Computed values

Calculations on Zn₃SSeTe in Imm2 with PBEsol yield an incompressibility of 63 GPa.

With DD-RSH-CAM, we obtain for a neutral Sb self-interstitial (Sbᵢ) in Ca₃SbBr₃ in Pm3̄m (28-atom cell) a theoretical maximum bandgap in the neighbourhood of the Fermi energy of 1.524 eV, a theoretical ε(lowest unoccupied) − ε(highest occupied) of 0.799 eV, a total spin moment per cell of 1 Bohr magnetons and a highest spin magnetic moment among all atomic sites of 0.290 Bohr magnetons.

Calculations on Au replacing Pt (AuPt) (next to 4 Al, 4 Ni and 4 Pt) in Pt₄Ni₃Al₂ in C2/m (1 in 16) with r2SCAN yield an electronic DOS in a window of about ±0.4 eV centered on the Fermi energy of 0.944 states/eV per atom.

With GFN1-xTB (tight binding), we obtain for P replacing Ge (PGe) (site 1 of 11) in SnGe₁₁ in Pm (1 in 44) an electronic DOS in a window of about ±0.4 eV centered on the Fermi energy of 0.160 states/eV per atom.

With optB86b-vdW, we obtain for Ir replacing Rh (IrRh) in KRhTe₂ in P3̄m1 (1 in 9) a theoretical maximum bandgap in the neighbourhood of the Fermi energy of 0.479 eV and a theoretical ε(lowest unoccupied) − ε(highest occupied) of 0.479 eV.

With HISS, we obtain for MgZn5Sc3As6 in R3 a theoretical band-gap energy of 0.0 eV.

With PBEsol, we obtain for WNi₃Zn₂ in P4/mmm a formation energy of -0.2 eV atom⁻¹.

With PBEsol, we obtain for a neutral B interstitial in GaB2P2Sb in P3m1 (24-atom cell) a theoretical ε(lowest unoccupied) − ε(highest occupied) of 0.000 eV.

With r2SCAN+SOC, we obtain for the (010) surface of Zr2Ta3Ge4 in P21/c (10.4 Å film) a theoretical band-gap energy of 0.0 eV.

Calculations on a neutral Se vacancy in a sheet of WMoS3Se (36-atom cell) with r2SCAN+SOC (remark: doubtful) yield an ionization potential (IP) of 6.0 eV.

With r2SCAN+rVV10, we obtain for Ag replacing Cd (AgCd) (site 3 of 8) in ordered CdS₀.₂₅Se₀.₇₅ in P3m1 (1 in 24) a substitutional energy of 2.0 eV.

Calculations on Sr₃Sc₂Cu₂O₅Se₂ in I4/mmm with optPBE-vdW yield a theoretical maximum bandgap in the neighbourhood of the Fermi energy of 1.603 eV and a theoretical ε(lowest unoccupied) − ε(highest occupied) of 1.603 eV. When Sr3Sc2Cu2O5Se2 (I4/mmm) is measured, the band gap is 2.9 eV.

With PET-MAD-S 1.6 (machine-learned potential), we obtain for a neutral Nb vacancy (site 2 of 2) in Ti4Nb3Pd in Pmmm (32-atom cell, from the pure elements) a formation energy of 1.5 eV.

With HSE06, we obtain for a neutral Ti monovacancy (VTi) in ordered Zr₀.₅Ti₀.₅Fe in P4/mmm (32-atom cell) (remark: doubtful: the average over energy may be far from the value at the Fermi level itself, and can even change the other way) an electronic DOS in a window of about ±0.4 eV centered on the Fermi energy of 0.268 states/eV per atom.

Calculations on In₃GaAlAs₃Sb₂ in Cm with r2SCAN yield a Ga₄AlAs₃Sb₂–In₄AlAs₃Sb₂ mixing energy (R3m endmembers as reference) of 10.10 meV/atom.

Calculations on PbSn2S2Se in Cmc21 with PET-MAD-S 1.6 (machine-learned potential) yield a frequency of the lowest Γ-point optical mode (negative values denote imaginary frequencies) of 17.75 1/cm.